Benchmark for C4H10N2 (P21/c)

Volume
- lab: 8.02 Å³/atom (293 K, diffraction)
- lab: 7.78 Å³/atom (150 K, diffraction)
- calculated, r2SCAN+rVV10: 7.35 Å³/atom